How well do first-principles methods describe B11 TiAg (P4/nmm)?

Lattice constant a. Calculations give 2.905 Å with PBE0, 2.838 Å with DFT-LDA, 2.901 Å with SCAN, 2.885 Å with HSE, 2.87 Å with PBE+D3, 2.942 Å with B3LYP, 2.886 Å with r2SCAN+rVV10, 2.965 Å with BLYP, 2.882 Å with revTPSS, 2.914 Å with GGA-PBE, 2.9 Å with r²SCAN, 2.873 Å with GGA-PBEsol, 2.892 Å with vdW-DF3-opt2 and 2.888 Å with r2SCAN+D4. Experiment gives 4.11 Å (tP4) and 2.903 Å.

Lattice constant c. Calculations give 8.037 Å with vdW-DF-cx, 8.046 Å with AM05, 8.093 Å with r2SCAN+D3, 7.951 Å with DFT-LDA, 8.49 Å with vdW-DF2, 8.241 Å with rVV10, 8.156 Å with r²SCAN, 8.208 Å with GGA-PBE, 8.179 Å with PBE0, 8.18 Å with HSE, 8.104 Å with optB86b-vdW, 7.984 Å with HSE06+D3, 8.001 Å with revPBE+D3 and 8.039 Å with GGA-PBEsol. Measurements give 8.14 Å (B11) and 8.15 Å (γCuTi type (B11), converted to the accepted unit cell).

Formation energy. Calculations give -0.093 eV/atom with DFT-LDA, -0.064 eV/atom with RPBE, -0.058 eV/atom with HSEsol, -0.067 eV/atom with revTPSS, -0.041 eV/atom with HSE, -0.063 eV/atom with PET-MAD (a learned potential that was trained on r2SCAN), at its own relaxed structure and not DFT's, -0.063 eV/atom with PET-MAD-S 1.6 (machine-learned potential), -0.082 eV/atom with GGA-PBEsol, -0.065 eV/atom with MACE-MPA-0 (a learned potential that was trained on PBE), at its own relaxed structure and not DFT's, -0.042 eV/atom with r2SCAN-L, -0.106 eV/atom with SevenNet-0 (machine-learned potential), -0.074 eV/atom with GGA-PBE, -0.055 eV/atom with r2SCAN+D3 and -0.055 eV/atom with r²SCAN. Experiment gives -3.199 kJ/mol, or -0.01658 eV/atom (formation enthalpy, powder, direct synthesis calorimetry).